Calculated properties

- MnNi2Al4 (No. 166): PBEsol mean atomic volume 13.2 Å³/atom
- C8H4N2 (No. 14), external pressure of 0.5 GPa: HSE06+D3 lattice parameter a 3.822 Å, unit-cell edge length b 6.978 Å, c-axis lattice parameter 11.66 Å, ρ_calc 1.389 g/cm^3, mean nearest-neighbour (NN) spacing 1.147 Å, minimum first-shell distance around H 1.080 Å; vs expt.: C8H4N2 (P21/c): a = 3.868, b = 7.08, c = 12.127 Å (single crystal, 293 K, single-crystal diffraction, on the paper's own axes)
- Cs4MgCdPb2 (C2/m): SOGGA mean atomic volume 45.2 Å³/atom
- Pt5Se6Te4 (P-3m1): r2SCAN D(E) averaged from about 0.4 eV below to about 0.4 eV above EF 0.335 states/eV per atom
- Ca2MgPd4Al3 (No. 115): PBEsol D(E) averaged from about 0.2 eV below to about 0.2 eV above EF 0.461 states/eV per atom
- P (R-3m), at 4 GPa: SCAN+rVV10 me* 0.26 m₀; vs expt.: P (black phosphorus, Cmce) at ambient pressure: electron mass 0.291 m_e (single crystal, cyclotron mass, field perpendicular to ac plane, 1.3-3.2 meV, cyclotron resonance)
- CoPt12Ni3 (No. 123): MACE-MPA-0 (machine-learned potential) (remark: without LO-TO splitting) ω_max(Γ) 191 cm-1
- ZrRuFeGe (F-43m): MACE-MPA-0 (machine-learned potential) E_f -0.39 eV per atom
- Sc5Al3 (No. 123): PBEsol mean atomic volume 20.2 Å³/atom
- C4H4O2 (No. 4), external pressure of 2 GPa: HSE06+D3 lattice parameter a 3.600 Å, unit-cell edge length b 6.809 Å, c-axis lattice parameter 7.491 Å, ρ_calc 1.558 g/cm^3, mean nearest-neighbour (NN) spacing 1.124 Å, minimum first-shell distance around O 1.013 Å; vs expt.: C4H4O2 (P21): a = 3.942, b = 7.11, c = 7.878 Å (single crystal, 298 K, single-crystal X-ray diffraction, on the paper's own axes)
- AgHS (No. 39): rev-vdW-DF2 mean atomic volume 18.5 Å³/atom
- Ti3Co2Au3 (No. 189): EAM (force field) mean atomic volume 16.2 Å³/atom
- Mg4Sn3S7 (No. 44), external pressure of 0.5 GPa: HSE06 calculated lowest direct band-gap energy E_dir 1.091 eV
- Cs4CrSnBr12 (No. 166): TM D(E) averaged from about 0.4 eV below to about 0.4 eV above EF 0.861 states/eV per atom, DOS spin polarization near EF 26.54 %, largest local magnetic moment (spin contribution) 2.475 μ_B
- L12 TiCo3 (Pm-3m): SOGGA11 mean atomic volume 12.3 Å³/atom; vs expt.: volume 11.38 Å³/atom (diffraction)
- tetrafluorosilane (SiF4) (No. 15): r2SCAN (remark: doubtful) hole effective mass (harmonic mean over directions) 7.334 m₀
- PdNi2Au2In (No. 156): WC calculated E_gap 0.00 eV
- 1T-silicon ditelluride (No. 164), uniaxial strain ε = +3% along [11-20]: r²SCAN+rVV10 D(E) averaged from about 0.2 eV below to about 0.2 eV above EF 0.380 states/eV per atom, average band velocity magnitude at EF 5.109 10⁵ m/s
- Mn5Au (No. 65): MACE-MPA-0 (machine-learned potential) shear modulus (VRH average) 57.41 GPa, Hill-averaged Young's modulus 137.2 GPa, maximum zone-centre vibrational frequency of the computational cell 190.7 cm-1, Poisson's ratio (Hill) 0.195, vL (polycrystal) 3.874 km/s, polycrystalline shear wave velocity 2.384 km/s
- BiSbSeTe2, free-standing 2D crystal: vdW-DF2 calculated lowest direct band-gap energy E_dir 0.972 eV
- MgAg2MnO4 (P2/m), -1.5% biaxial strain in the (001) plane: MACE-MPA-0 (machine-learned potential) mean atomic volume 12.1 Å³/atom
- Mo3GaC2 (P63/mmc): LDA D(E) averaged from about 0.4 eV below to about 0.4 eV above EF 0.685 states/eV per atom
- CdGeCl4 (No. 12): HSE06 calculated lowest direct band-gap energy E_dir 4.194 eV
- Cd3Hg2Se4Te (No. 44): r²SCAN+D3(BJ)-ATM+SOC mean atomic volume 29.8 Å³/atom